Computed values

HSE06 run on tetragonal B2NAs (P-4m2), [110] axis strained by +3%, remaining dimensions unchanged finished: calculated minimum vertical band gap = 0.679 eV
PBEsol run on hexagonal tantalum diboride, uniaxial strain ε = -2.4% along [11-20] finished: λ = 0.847, electron mean free path λ (300 K) = 6.623 nm
PBEsol+D3(BJ) run on rhombohedral AlBAs2 (R3m), under biaxial strain of +1.6% in the (0001) plane, other dimensions fixed finished: calculated minimum vertical band gap = 0.499 eV
WC run on α-Ti (P63/mmc), -0.8% biaxial strain in the (0001) plane (remark: without LO-TO splitting) finished: top zone-centre optical mode = 193 cm^-1
PBEsol run on tetragonal LaRhGe3 (I4mm) finished: length of lattice vector a = 4.399 Å, c = 10.02 Å, density = 7.876 g/cm^3, average distance from each atom to its closest neighbor = 2.570 Å; vs measured: a = 4.423 Å (single crystal, 300 K, single-crystal X-ray diffraction)
PBEsol run on TaNbMo2 (P2/m) finished: average distance from the Nb site to its 8 nearest neighbors = 2.767 Å
r2SCAN run on tetragonal TaWN (P4/nmm) finished: calculated E_gap = 0.00 eV
PBE0 run on tetragonal CdSc2Se4 (I-4) finished: calculated E_gap = 3.64 eV
TPSS run on CaCl2-type CaBr2 (Pnnm) finished: electron effective mass m* = 0.84 mₑ
PBEsol run on WGeSi (Fdd2) finished: electronic density of states near the Fermi level (within about 0.2 eV) = 0.378 states/eV per atom, isotropic shear modulus μ (Hill approximation) = 102.2 GPa, Hill-averaged Young's modulus = 263.5 GPa, directionally averaged bare plasma frequency = 3.477 eV, product of resistivity and electron mean free path, averaged over directions = 18.60 10⁻¹⁶ Ω m², Hill-averaged Poisson ratio = 0.290
PBE run on rutile-type PdF2 (P42/mnm) finished: volume per atom = 14.2 Å3/atom; vs measured: volume = 13.87 Å³/atom (diffraction)
PBEsol run on hexagonal KO (potassium peroxide) (P6_3/mmc) (remark: without LO-TO splitting) finished: top zone-centre optical mode = 808 cm^-1; vs measured: KO (Cmce): highest zone-centre phonon = 762 cm⁻¹ (powder, Raman)
PBEsol run on tetragonal TaAgCuAl (P4mm) (remark: doubtful) finished: λ = 0.187
PBE run on zinc-blende CdS (F-43m), -2.25% biaxial strain in the (111) plane finished: electron effective mass m* = 0.12 mₑ; vs measured: unstrained CdS (P63mc): electron mass = 0.21 m_e (average weighted mass)
PBEsol run on tetragonal TiTaRu2 (P4/mmm) finished: elastic constant C13 = 218.8 GPa, elastic constant C33 = 323.2 GPa, elastic constant C44 = 93.88 GPa, directionally averaged bare plasma frequency = 4.803 eV, in-plane Drude plasma frequency = 4.711 eV, Drude plasma energy ħω_p along the c axis = 4.982 eV
WC run on Mo (Im-3m) finished: volume per atom = 15.5 Å3/atom; vs measured: volume = 15.59 Å³/atom (diffraction)
PBEsol run on cubic FeAg3 (Pm-3m) (remark: not the ground state) finished: volume per atom = 15.7 Å3/atom
PET-OMAD-S (machine-learned potential) run on rhombohedral ZnSiN2 (zinc silicon nitride) (R-3m) finished: incompressibility = 259 GPa
PBEsol run on Zr2N2S (P-3m1), at 8 GPa finished: length of lattice vector a = 3.550 Å, c = 6.254 Å, density = 5.899 g/cm^3, average distance from each atom to its closest neighbor = 2.228 Å, shortest Zr–neighbor distance in the first coordination shell = 2.098 Å, longest Zr bond length in the first coordination shell = 2.153 Å; vs measured: Zr2N2S (P-3m1) at ambient pressure: a = 3.605, c = 6.421 Å (powder, diffraction)
r2SCAN run on rhombohedral WMoN (R3m) finished: in-plane ρλ product = 9.994 10⁻¹⁶ Ω m², out-of-plane (c-axis) ρλ product = 14.31 10⁻¹⁶ Ω m²
PET-OMAD-S (machine-learned potential) run on cubic ordered SrSe0.75S0.25 (Pm-3m) finished: incompressibility = 48 GPa
LDA run on tetragonal NbAl (I4_1/amd) finished: electronic density of states near the Fermi level (within about 0.2 eV) = 0.527 states/eV per atom, Fermi velocity averaged over the Fermi surface = 4.366 10⁵ m/s
HSE06@PBE run on tetragonal GaBP2 (P-4m2), under biaxial strain of +3% in the (001) plane, other dimensions fixed finished: calculated E_gap = 1.37 eV
PET-OMat-S (machine-learned potential) run on cubic Hg2S (Pn-3m) finished: volume per atom = 38.8 Å3/atom
r2SCAN run on trigonal TiRhAl2 (P3m1), with the lattice vectors of TiAgAl2 finished: in-plane ρλ product = 9.357 10⁻¹⁶ Ω m², out-of-plane (c-axis) ρλ product = 13.45 10⁻¹⁶ Ω m²
PBEsol run on hexagonal ordered Hf0.25Ti0.75B2 (P6/mmm) finished: density = 6.454 g/cm^3, average distance from each atom to its closest neighbor = 1.955 Å, length of lattice vector a = 6.096 Å, c = 3.267 Å, average distance from Ti to its 12 nearest neighbors = 2.394 Å, average distance from Hf to its 12 nearest neighbors = 2.421 Å
r2SCAN run on hexagonal HfTaN2 (P-6m2) finished: resistivity ρ at 300 K = 29.0 μΩ cm
r2SCAN run on B2 RuGa, under 6 GPa pressure finished: λ = 0.412, electron mean free path λ (300 K) = 6.795 nm
PBEsol run on tetragonal K4Li4TeS3 (I4mm) finished: incompressibility = 26 GPa
LAK run on trigonal GaAlBP3 (P3m1) finished: hole effective mass (harmonic mean over directions) = 0.304 mₑ
HSE06 run on cubic gallium arsenide, (001)-plane biaxial strain: -3% finished: calculated E_gap = 1.55 eV; vs measured: unstrained GaAs (F-43m): band gap = 1.4 eV (300 K)
PBE+D3 run on cubic boron arsenide (F-43m), (001)-plane biaxial strain: -2.4% finished: calculated minimum vertical band gap = 3.120 eV; vs measured: unstrained BAs (F-43m): smallest direct gap = 4.12 eV (298 K, ellipsometry)